Simulation summary

Within LAK, a neutral F interstitial in Rb2PdF5 [P4/mmm] (32-atom cell) (remark: doubtful: the average over energy may be far from the value at the Fermi level itself, and can even change the other way) is found to have a density of states within about 0.4 eV of the Fermi energy of 0.244 states/eV per atom. Within DFT (r2SCAN), a neutral iron antisite on the palladium site (Fe_{Pd}) in Fe4 Nb1 Pd1 [F4̄3m, No. 216] (24 atoms per supercell) is found to have a density of states within about 0.4 eV of the Fermi energy of 0.744 states/eV per atom, a spin polarization P close to the Fermi level of -45.75 %, a M_tot per cell of 38.21 Bohr magnetons and a largest local spin magnetic moment μ_spin of 3.125 Bohr magnetons. Neutral interstitial hydrogen (Hᵢ) in As1 P5 Sr8 [I4̄, No. 82] (28 atoms per supercell) was studied in DFT (LDA), where its density of states within about 0.4 eV of the Fermi energy equals 0.751 states/eV per atom. Within WC, Ag1 Rh4 Sn3 Sr2 [P4̄m2, No. 115] is found to have a density of states within about 0.4 eV of the Fermi energy of 0.478 states/eV per atom. A neutral vacant carbon site (Vac_{C}) (site 3 of 5) in C5 Ta2 W1 Zr2 [Cm, No. 8] (30 atoms per supercell) was studied in DFT (r2SCAN), where its density of states within about 0.4 eV of the Fermi energy equals 0.299 states/eV per atom. An yttrium dopant on a scandium site (Y_{Sc}) in Ga8 Rh1 Sc2 [Cmmm, No. 65] (substitution level 1/6) was studied in DFT (LDA), where its density of states within about 0.4 eV of the Fermi energy equals 0.335 states/eV per atom. Within DFT-PBEsol, Mn3 Pt1 [Pm3̄m, No. 221] is found to have a density of states within about 0.4 eV of the Fermi energy of 1.331 states/eV per atom, a spin polarization P close to the Fermi level of 9.84 % and a largest local spin magnetic moment μ_spin of 0.538 Bohr magnetons. As measured, it has an ordered moment of 3 μB (for Mn, give or take 0.3, at 77 K, by neutron diffraction, on a powder). Within rMS-RPBEl, Mo substituting for V in A15 V3Pd [Pm-3n] (1 in 24) is found to have a density of states within about 0.4 eV of the Fermi energy of 1.275 states/eV per atom. An aluminum dopant on a silicon site (Al_{Si}) in Ag3 Si1 Te4 [I4̄2m, No. 121] (substitution level 1/5) was studied in DFT (LDA), where its density of states within about 0.4 eV of the Fermi energy equals 0.508 states/eV per atom. A neutral Sr-on-Bi antisite in Sr2Sc2Bi2S [I4/mmm] (35-atom cell) was studied in HISS, where its density of states within about 0.4 eV of the Fermi energy equals 0.770 states/eV per atom. Within DFT (r2SCAN), a calcium dopant on a magnesium site (Ca_{Mg}) in Mg2 Pt3 Si1 [R3̄m, No. 166] (substitution level 1/8) is found to have a density of states within about 0.4 eV of the Fermi energy of 0.263 states/eV per atom. Within OFR2, PtNi2Cu3Al6 [P4mm] is found to have a density of states within about 0.4 eV of the Fermi energy of 0.259 states/eV per atom. A neutral vacant magnesium site (Vac_{Mg}) (site 3 of 3) in Ir4 Mg3 Zr1 [P4/mmm, No. 123] (32 atoms per supercell) was studied in DFT-PBEsol, where its density of states within about 0.4 eV of the Fermi energy equals 0.524 states/eV per atom. Within DFT (r2SCAN), Fe3 Si1 Zr2 [P6₃/mmc, No. 194] is found to have a density of states within about 0.4 eV of the Fermi energy of 0.440 states/eV per atom, a spin polarization P close to the Fermi level of 8.25 % and a largest local spin magnetic moment μ_spin of 2.030 Bohr magnetons. Within DFT-PBEsol, a neutral vacant silicon site (Vac_{Si}) (8-fold site) in Hf5 Si4 [P3̄1m, No. 162] (54 atoms per supercell) is found to have a density of states within about 0.4 eV of the Fermi energy of 0.467 states/eV per atom. A neutral vacant scandium site (Vac_{Sc}) in Ag1 Pd2 Sc1 [P4/mmm, No. 123] (32 atoms per supercell) was studied in optPBE-vdW, where its density of states within about 0.4 eV of the Fermi energy equals 0.177 states/eV per atom. Within HSEsol, As1 Bi1 Cd2 Cs2 [P4mm, No. 99] is found to have a density of states within about 0.4 eV of the Fermi energy of 0.061 states/eV per atom. Within DFT-PBEsol, a neutral vacant niobium site (Vac_{Nb}) (site 2 of 2) in Hf1 N3 Nb1 Ta1 [P3m1, No. 156] (48 atoms per supercell) is found to have a density of states within about 0.4 eV of the Fermi energy of 0.303 states/eV per atom. Within DFT (r2SCAN), a cadmium dopant on a silver site (Cd_{Ag}) in Ag1 Au4 Ga2 La1 [R3̄m, No. 166] (substitution level 1/4) is found to have a density of states within about 0.4 eV of the Fermi energy of 0.344 states/eV per atom. Within DFT-PBEsol, La2 Pt2 Sc1 [P4/mbm, No. 127] is found to have a density of states within about 0.4 eV of the Fermi energy of 1.018 states/eV per atom. A zinc dopant on a silicon site (Zn_{Si}) (site 3 of 3) in Ir3 Si5 Y2 [C2/c, No. 15] (substitution level 1/20) was studied in DFT-PBEsol, where its density of states within about 0.4 eV of the Fermi energy equals 0.325 states/eV per atom. Ba2 In1 [Pnma, No. 62] was studied in SOGGA, where its density of states within about 0.4 eV of the Fermi energy equals 1.161 states/eV per atom. Al3 Mn1 V12 [Pmmm, No. 47] was studied in DFT-PBEsol, where its density of states within about 0.4 eV of the Fermi energy equals 1.140 states/eV per atom. Ga1 Ni5 Se8 [I4̄m2, No. 119] was studied in DFT (LDA), where its density of states within about 0.4 eV of the Fermi energy equals 0.634 states/eV per atom.